First-principles data

Task: estimate the vdW-DF3-opt1 result for TiMo2TaTe8 (P-6m2).
Answer: V/N 26 Å³/atom

Task: estimate the r²SCAN result for Co2PtAl4 (R3m) (R3m ordering, 75% unlike pairs).
Answer: V/N 14 Å³/atom

Q: What does PET-MAD-S 1.6 (machine-learned potential) give for Hf2PdZn (Fm-3m)?
A: The V/N is 18 Å³/atom.

Q: What does PET-OMat-S (machine-learned potential) give for Ga2SnTe (I-42d) (uniaxially strained by -1.5% along [100])?
A: The V/N is 31 Å³/atom.

Task: estimate the MEAM (force field) result for CSi4 (Imm2).
Answer: V/N 16 Å³/atom

Q: What does r²SCAN give for Li2PbSnO4 (P-6m2)?
A: The V/N is 14 Å³/atom.

Q: What does HSE give for TiNi2Al (Fm-3m)?
A: The V/N is 12 Å³/atom.

Q: What does revTPSS give for AgCu5P (P4/mmm)?
A: The V/N is 13 Å³/atom.

Measurements on La4Ni3O8 (I4/mmm) at ambient pressure find a volume of 13.72 Å³/atom (diffraction).
Q: What does r²SCAN give for T′-La4Ni3O8 (pressurized to 2 GPa)?
A: The V/N is 13 Å³/atom.

Task: estimate the GGA-PBEsol result for Pb2Sb2Te3S2 (Cm).
Answer: V/N 31 Å³/atom

Task: estimate the GAM result for MnIr4CuGe2 (P4/mmm) (remark: not the ground state).
Answer: V/N 14 Å³/atom

Task: estimate the r2SCAN+rVV10 result for MnRu5Sn6 (C2/m).
Answer: V/N 19 Å³/atom

In experiments on unstrained Ni2SiO4 (Fd-3m), the volume is 9.30 Å³/atom (293 K, diffraction).
Task: estimate the GGA-PBEsol result for Ni2SiO4 (Fd-3m) (-1% uniaxial strain along [111]).
Answer: V/N 9 Å³/atom

Q: What does GGA-PBEsol give for Co2RhNi2Al5 (Amm2)?
A: The V/N is 12 Å³/atom.

Q: What does r²SCAN give for Zn2Ge3 (C2/m)?
A: The V/N is 18 Å³/atom.

Task: estimate the SevenNet-0+D3(BJ) (machine-learned potential) result for InBiSb2S3Te3 (Cm) (Cm ordering, 67% unlike pairs).
Answer: V/N 28 Å³/atom

Task: estimate the PET-OMAD-S (machine-learned potential) result for Mo3WTi2C6 (P-3m1).
Answer: V/N 10 Å³/atom

Q: What does r2SCAN+D3(BJ) give for NbSn2Se6 (C2/m) (pressurized to 1 GPa)?
A: The V/N is 25 Å³/atom.

Q: What does r²SCAN give for MnGe2 (I4/mcm) (remark: doubtful)?
A: The V/N is 15 Å³/atom.

Q: What does SOGGA give for Fe2PtAl3 (P4/mmm) (uniaxially strained by -2% along [100])?
A: The V/N is 12 Å³/atom.

Task: estimate the GAM result for Fe3NiSi4 (R3) (pressurized to 7.5 GPa).
Answer: V/N 10 Å³/atom

Q: What does GGA-PBEsol give for BaSrHfS4 (Cmmm) (-0.5% (001) biaxial strain)?
A: The V/N is 26 Å³/atom.

Task: estimate the r²SCAN result for TaWCo2 (P21/m).
Answer: V/N 14 Å³/atom

Task: estimate the GGA-PBEsol result for Ba2Au3Sn4As (P-4m2).
Answer: V/N 26 Å³/atom

Task: estimate the GGA-PBEsol result for Cd3MnS3Se (Amm2) (+2% (001) biaxial strain).
Answer: V/N 25 Å³/atom

As measured, unstrained CrB2 (P6/mmm) has a volume of 7.82 Å³/atom (diffraction).
Q: What does r²SCAN give for CrB2 (R-3m) (-1.2% (10-10) biaxial strain)?
A: The V/N is 8 Å³/atom.

Task: estimate the r²SCAN result for Na2TeF6 (P312).
Answer: V/N 15 Å³/atom

Task: estimate the r²SCAN result for As3AuO6 (C2/m) (pressurized to 2 GPa).
Answer: V/N 14 Å³/atom

Task: estimate the PET-OMat-S+D3(BJ) (machine-learned potential) result for Na2SiSe3 (Cmc2_1).
Answer: V/N 27 Å³/atom

Experiment gives unstrained Ca2Ta2O7 (Fd-3m) a volume of 12.67 Å³/atom (diffraction).
Q: What does PET-OMAD-S (machine-learned potential) give for Ca2Ta2O7 (Fd-3m) (uniaxially strained by -1% along [110])?
A: The V/N is 13 Å³/atom.

Q: What does GGA-PBEsol give for Zn2SbFe3O8 (R-3m)?
A: The V/N is 11 Å³/atom.

Q: What does r2SCAN+rVV10 give for Ni5In2 (Cccm)?
A: The V/N is 13 Å³/atom.